DFT results

Crystal, Symmetry, Case, Method, Remark, Result, measured
L21 LuCu2In, -, at 15 GPa, PET-MAD-S 1.6 (machine-learned potential), -, minimum optical phonon frequency ω_min at the Γ point (imaginary modes negative) 154.3 cm-1, -
HfSnS2Se2, "C2, #5", -, PW91, doubtful: it includes the strain energy of another functional's geometry, ΔH_f -0.7 eV atom⁻¹, -
CoAu2AgSn4, "P2/m, #10", uniaxially strained by -0.5% along [010], GGA-PBEsol, -, unit cell dimension a 5.416 Å; length of lattice vector b 4.132 Å; cell length c 7.370 Å; volumetric mass density 10.43 g/cc; average nearest-neighbor distance 2.652 Å; minimum first-shell distance around Ag 2.708 Å, -
SnGe7S2Se6, "Pm, #6", ε_biax = -0.8% in the (001) plane, GGA-PBEsol, -, hole conductivity effective mass (directional harmonic mean) 0.456 m0, -
CdSnS2, P4mm, -, SCAN, doubtful, N(E) within ~0.2 eV of E_F 0.071 states/eV per atom, -
ZrSiSe4, P-4m2, at 2 GPa, rSCAN, -, N(E) within ~0.2 eV of E_F 0.158 states/eV per atom, -
L12-ordered Fe3Pt, -, -, SevenNet-0 (machine-learned potential), -, average volume per atom 13 Å³ per atom, volume = 14.49 Å³/atom (diffraction)
CsOs2O6, "Fd-3m, #227", ε_biax = +3% in the (001) plane, r²SCAN, -, average volume per atom 15 Å³ per atom, -